{"compound": "Hf3Te", "space_group": "I-4", "system": "(110) surface, 7.9 Å film", "method": "HSE06 hybrid DFT", "calculated band gap [eV]": 0.0}
{"compound": "orthorhombic ordered MoAs0.5P0.5", "space_group": "Pmc21", "method": "HSEsol", "calculated band gap [eV]": 0.0}
{"compound": "monoclinic Li2Ga2SeTe3", "space_group": "C2", "method": "HSE06 hybrid DFT", "calculated band gap [eV]": 2.6}
{"compound": "SrCuBiS3", "space_group": "P21/m", "system": "(010) surface, 3.9 Å film", "method": "vdW-DF2", "calculated band gap [eV]": 1.3}
{"compound": "monoclinic Bi2Sb4Se4Te5", "space_group": "Cm", "system": "two-dimensional crystal, layer number N = 1", "method": "HSE06+D3(BJ)", "calculated band gap [eV]": 0.9}
{"compound": "orthorhombic Ag2Al2TeSe3", "space_group": "Fmm2", "method": "DFT (PBEsol)", "calculated band gap [eV]": 0.5}
{"compound": "titanite-type CaAlSiO4F", "method": "HSE06 hybrid DFT", "calculated band gap [eV]": 7.2}
{"compound": "monoclinic Sr2Ni4SiGe", "space_group": "P21/m", "method": "DFT (PBEsol)", "calculated band gap [eV]": 0.0}
{"compound": "monoclinic ScSbSeTe2", "space_group": "C2/m", "system": "two-dimensional crystal, thickness of 2 layers", "method": "HISS+SOC", "calculated band gap [eV]": 1.6}
{"compound": "tetragonal CaY2Au3", "space_group": "P4/mmm", "method": "r2SCAN+SOC", "calculated band gap [eV]": 0.0}
{"compound": "orthorhombic MnGaB", "space_group": "Cmmm", "system": "(1 0 0) surface plane, slab thickness = 8.4 Å", "method": "HSE06 hybrid DFT", "calculated band gap [eV]": 0.0}
{"compound": "tetragonal LaCuZnGa2", "space_group": "I-4m2", "system": "(1 0 0) surface plane, slab thickness = 4.3 Å", "method": "BEEF-vdW", "calculated band gap [eV]": 0.0}
{"compound": "Zr2AlSi2", "system": "thin film exposing the (100) face, ca. 8 Å thick, in the ordered crystal's own setting, outermost Al sites occupied by Sn", "method": "DFT (PBEsol)", "calculated band gap [eV]": 0.0}
{"compound": "trigonal Rh2Co3Ni", "space_group": "P3m1", "system": "(11-20) surface plane, slab thickness = 7.7 Å", "method": "HSE06 hybrid DFT", "calculated band gap [eV]": 0.0}
{"compound": "trigonal InAuCuBi", "space_group": "P3m1", "system": "(11-20) surface plane, slab thickness = 4.3 Å", "method": "rev-vdW-DF2", "calculated band gap [eV]": 0.0}
{"compound": "tetragonal ordered Mg0.4Zn0.6S", "space_group": "I-4m2", "system": "(1 0 0) surface plane, slab thickness = 7.7 Å", "method": "HSE06 hybrid DFT", "calculated band gap [eV]": 3.8}
{"compound": "tetragonal Y2Sc4Sn3O2", "space_group": "I4/mmm", "system": "(1 0 1) surface plane, slab thickness = 12.8 Å", "method": "HSE06 hybrid DFT", "calculated band gap [eV]": 0.0}
{"compound": "monoclinic PdP2S6", "space_group": "C2", "system": "two-dimensional crystal, layer number N = 1", "method": "r2SCAN+D3(BJ)", "calculated band gap [eV]": 0.9}
{"compound": "orthorhombic Sc4S3", "space_group": "Cmmm", "method": "r2SCAN meta-GGA", "calculated band gap [eV]": 0.0}
{"compound": "NbNiAs", "system": "(100) film, about 9 Å thick, with Sb for the outermost As", "method": "HSE06 hybrid DFT", "calculated band gap [eV]": 0.0}
{"compound": "orthorhombic SrZnO2", "space_group": "Pna21", "system": "(1 0 0) surface plane, slab thickness = 9.4 Å", "method": "HISS", "calculated band gap [eV]": 3.9, "lab value": "SrZnO2 (Pnma): band gap 3.95 eV (nanostructure, optical absorption edge)"}
{"compound": "tetragonal Ba2Sr2Se3Te", "space_group": "I4/mmm", "method": "r2SCAN meta-GGA", "calculated band gap [eV]": 2.3}
{"compound": "orthorhombic Lu12AsPS8", "space_group": "Amm2", "method": "HSE06 hybrid DFT", "calculated band gap [eV]": 0.0}
{"compound": "tetragonal BaRhIrSn2", "space_group": "P4/nmm", "system": "(1 0 0) surface plane, slab thickness = 9.2 Å", "method": "vdW-DF-cx", "calculated band gap [eV]": 0.0}
{"compound": "rhombohedral BaNi3", "space_group": "R-3m", "method": "HISS", "calculated band gap [eV]": 0.0}
{"compound": "tetragonal Co3Pt2Al", "space_group": "P4/mmm", "system": "(1 0 1) surface plane, slab thickness = 10.4 Å", "method": "rev-vdW-DF2", "calculated band gap [eV]": 0.0}
{"compound": "Sn2GeSi", "space_group": "I-42d", "system": "(110) surface, 8.6 Å film, hydrogen-capped", "method": "HISS", "calculated band gap [eV]": 1.8}
{"compound": "TiCuB", "space_group": "Cmcm", "system": "(001) surface, 6.0 Å film", "method": "HSE06 hybrid DFT", "calculated band gap [eV]": 0.0}
{"compound": "TiAlBr2Cl4", "space_group": "P-1", "method": "HSE06 hybrid DFT", "calculated band gap [eV]": 2.2}
{"compound": "orthorhombic Zn2AlGa3Se4S4", "space_group": "P222", "method": "HSE06 hybrid DFT", "calculated band gap [eV]": 2.6}
{"compound": "tetragonal Cs2CdGeS4", "space_group": "I-4", "method": "HSE06 hybrid DFT", "calculated band gap [eV]": 3.3}
{"compound": "cubic Sc6Ge2N", "space_group": "Fm-3m", "method": "HSE06 hybrid DFT", "calculated band gap [eV]": 0.0}